DFT results

crystal	space group	case	method	remark	result	experiment
Ba2SrCa7Zn2	I4mm	on the lattice of Ba2SrCa7Mg2	r²SCAN	-	average nearest-neighbor distance 3.705 angstrom; mean Zn-site bond distance (CN = 8) 3.409 angstrom	-
BaPbC4N4S4	C2	-	PBEsol	-	volume per atom 19.7 Å³/atom	-
PdCu2Ga	P4/mmm	-	LDA	-	volume per atom 12.5 Å³/atom	-
CuPt-type PdAg	-	-	r²SCAN	-	electrical resistivity at 300 K 2.9 μΩ-cm	-
FrKI2	R-3m	-1.5% biaxial strain in the (0001) plane	r²SCAN	-	static dielectric constant κ 5.2	-
Hf2GaN	P6_3/mmc	+1% uniaxial strain along [1-100]	HSE06	-	electronic DOS in a window of about ±0.2 eV centered on the Fermi energy 0.264 states/eV per atom; strain energy per atom 1.238 meV atom⁻¹; tension-positive uniaxial stress 2.595 GPa	-
KO2Cl	Cmcm	-	r²SCAN	-	minimum optical phonon frequency ω_min at the Γ point (imaginary modes negative) -31.27 cm⁻¹; mean high-frequency relative permittivity 2.497; orientationally averaged refractive index in the long-wavelength limit 1.580	-
MgBeAsH	P3m1	-	HSE06	-	formation energy per atom -0.31 eV per atom	-
Ti2MoGeSi5	C2	-	LDA	-	formation energy per atom -0.60 eV per atom	-
A15 V3Al	-	-0.75% uniaxial strain along [110]	PBEsol	-	minimum optical phonon frequency ω_min at the Γ point (imaginary modes negative) 100.8 cm⁻¹	-
WRuCoNi	Pmmm	+3% biaxial strain in the (001) plane	PET-OMat-S (machine-learned potential)	without LO-TO splitting	highest optical phonon frequency at Γ 239 cm⁻¹	-
Mg2Cu3S4Te	R3m	-	MACE-MPA-0 (machine-learned potential)	-	Voigt–Reuss–Hill shear modulus 11.42 GPa; Young's modulus (Voigt–Reuss–Hill average) 31.83 GPa; elastic stiffness c11 74.66 GPa; elastic stiffness c12 47.48 GPa; elastic stiffness c13 30.99 GPa; elastic stiffness c33 79.25 GPa	-
MgMnNi4Au2N2	I4/mmm	-1% biaxial strain in the (100) plane	r²SCAN	not the ground state	net magnetic moment μ 0.38 μB/atom	-
Li2CdSnSeSTe2	Cm	-	PBEsol	-	minimum optical phonon frequency ω_min at the Γ point (imaginary modes negative) 40.39 cm⁻¹	-
NiAlCu2	I-4m2	-	PBEsol	-	volume per atom 11.6 Å³/atom	-
NaTaOCl4	C2	-0.8% biaxial strain in the (100) plane	HSE06+D3(BJ)	-	computed lowest direct bandgap 4.083 eV; strain energy per atom 1.012 meV atom⁻¹; average in-plane stress (σ_xx + σ_yy)/2 (tensile > 0) -0.616 GPa	-
SrPd2Al3	P6/mmm	-	PBEsol	without LO-TO splitting	highest optical phonon frequency at Γ 385 cm⁻¹	-
CdAl2Se4	Cccm	-	PBEsol	-	formation energy per atom -0.63 eV per atom	-
Ag2LaSi2	P4/mmm	-	LAK	-	volume per atom 20.9 Å³/atom	Ag2LaSi2 (I4/mmm): volume = 19.63 Å³/atom (diffraction)
Ti6Mo2CuNi3	I4mm	-	HSEsol	-	computed band-gap energy 0.00 eV	-
SrLaPd2As2	C2/m	-	AM05	-	electronic DOS in a window of about ±0.4 eV centered on the Fermi energy 0.373 states/eV per atom	-
MnS	Cmc2_1	-	r2SCANh	-	computed band-gap energy 3.58 eV	-
Pb2Sn2ZnTe5	P3m1	-	PBEsol	-	computed lowest direct bandgap 0.476 eV	-
PdGe2	Pnnm	-	r²SCAN	without LO-TO splitting	highest optical phonon frequency at Γ 241 cm⁻¹	-